Calculated properties

Within r2SCAN meta-GGA, layered perovskite strontium orthotitanate (biaxially strained by -3% in the (001) plane) is found to have a cell volume per atom of 13.1 Å³/atom. Measurements on unstrained Sr2TiO4 (I4/mmm) find a volume of 13.58 Å³/atom (diffraction). 2H-silicon (biaxially strained by +3% in the (0001) plane) was studied in PET-OMAD-S (machine-learned potential), where its cell volume per atom equals 21.0 Å³/atom. Experimentally, unstrained Si (Fd-3m) has a volume of 20.02 Å³/atom (300 K, diffraction). NbRuRhCu in P4mm was studied in r²SCAN+D3(BJ), where its cell volume per atom equals 14.0 Å³/atom. Within r2SCAN meta-GGA, hcp cadmium (biaxially strained by +1.5% in the (10-10) plane) is found to have a cell volume per atom of 22.2 Å³/atom. Experiment gives unstrained Cd (P63/mmc) a volume of 21.59 Å³/atom (diffraction). Within GGA-PBEsol, Hg$_{2}$S in Pn-3m is found to have a cell volume per atom of 35.0 Å³/atom. Within vdW-DF-cx, AlB$_{2}$ (aluminum diboride) in P6/mmm is found to have a cell volume per atom of 8.6 Å³/atom. ordered Ge$_{0.25}$Si$_{0.75}$ in P-4m2 was studied in r2SCAN meta-GGA, where its cell volume per atom equals 20.7 Å³/atom. KS$_{2}$Y in R-3m (P = 6 GPa) was studied in revPBE, where its cell volume per atom equals 24.1 Å³/atom. As measured, KS2Y (R-3m) at ambient pressure has a volume of 25.54 Å³/atom (293 K, diffraction). Within TPSS, B1 barium oxide is found to have a cell volume per atom of 21.3 Å³/atom. AlAs$_{2}$B in P-4m2 was studied in PBE+D3(BJ), where its cell volume per atom equals 18.1 Å³/atom. Within RPBE, cubic antiperovskite Ca$_{3}$NSb is found to have a cell volume per atom of 23.9 Å³/atom. Measurements on it find a volume of 22.87 Å³/atom (diffraction). Mg2Si in Fm-3m was studied in GGA-PBEsol, where its cell volume per atom equals 21.1 Å³/atom. Measurements on it find a volume of 21.34 Å³/atom (diffraction). Within EAM (force field), AgAlCuTi in P4mm is found to have a cell volume per atom of 16.1 Å³/atom. Within GGA-PBE, hexagonal lanthanum oxysulfide (P = 4 GPa) is found to have a cell volume per atom of 19.4 Å³/atom. When La2O2S (P-3m1) at ambient pressure is measured, the volume is 19.70 Å³/atom (diffraction). Within DFT-LDA, zircon-type lutetium orthovanadate is found to have a cell volume per atom of 12.2 Å³/atom. Experiment gives it a volume of 12.80 Å³/atom (298 K, diffraction). Within GGA-PBE, AlSb (aluminum antimonide) is found to have a cell volume per atom of 30.1 Å³/atom. Experimentally, AlSb (F-43m) has a volume of 28.86 Å³/atom (diffraction). Within LAK, CdHgS2 in P-4m2 is found to have a cell volume per atom of 27.1 Å³/atom. Within DFT-LDA, TlCu2Se2 in I4/mmm is found to have a cell volume per atom of 19.3 Å³/atom. Within MACE-MPA-0 (machine-learned potential), CaCu$_{2}$Si$_{2}$ in I4/mmm is found to have a cell volume per atom of 16.5 Å³/atom. In the lab, it shows a volume of 16.32 Å³/atom (diffraction). B11 AgZr in P4/nmm (P = 6 GPa) was studied in MACE-MPA-0 (machine-learned potential), where its cell volume per atom equals 19.1 Å³/atom. In the lab, AgZr (P4/nmm) at ambient pressure shows a volume of 19.85 Å³/atom (diffraction). ordered Sc$_{0.5}$Al$_{0.5}$YN$_{2}$ in Cmmm was studied in GGA-PBEsol, where its cell volume per atom equals 12.4 Å³/atom. Within r2SCAN meta-GGA, B2 CoAl in Pm-3m (+0.75% biaxial strain in the (111) plane) is found to have a cell volume per atom of 11.4 Å³/atom. GaAlN2 in P3m1 was studied in PET-OMat-S (machine-learned potential), where its cell volume per atom equals 11.2 Å³/atom. rutile GeO2 in P42/mnm was studied in optB86b-vdW, where its cell volume per atom equals 9.5 Å³/atom. In the lab, it shows a volume of 9.26 Å³/atom (diffraction). NaInO$_{2}$ (sodium indate) in R-3m was studied in PET-OMAD-S (machine-learned potential), where its cell volume per atom equals 12.5 Å³/atom. Within r2SCAN meta-GGA, Ti2AlN in P63/mmc (-3% biaxial strain in the (0001) plane) is found to have a cell volume per atom of 12.5 Å³/atom. Within DFT-LDA, BN in P-6m2 (-3% biaxial strain in the (0001) plane) is found to have a cell volume per atom of 8.1 Å³/atom. Experiment gives unstrained BN (F-43m) a volume of 5.91 Å³/atom (diffraction). Within PET-OMAD-S (machine-learned potential), cubic zirconium oxysulfide is found to have a cell volume per atom of 15.2 Å³/atom. Measurements on it find a volume of 15.40 Å³/atom (diffraction). Within PET-OMat-S (machine-learned potential), ordered Zr$_{0.5}$Hf$_{0.5}$C in P4/mmm is found to have a cell volume per atom of 12.8 Å³/atom. C40 TaSi2 in P6222 was studied in DFT-LDA, where its cell volume per atom equals 14.0 Å³/atom. Measurements on it find a volume of 14.47 Å³/atom (diffraction). Within PET-OMAD-S (machine-learned potential), HfSiC2 in P3m1 (at 4 GPa) is found to have a cell volume per atom of 12.7 Å³/atom. Within DFT-LDA, InSb (indium antimonide) is found to have a cell volume per atom of 33.5 Å³/atom. In the lab, it shows a volume of 33.98 Å³/atom (diffraction).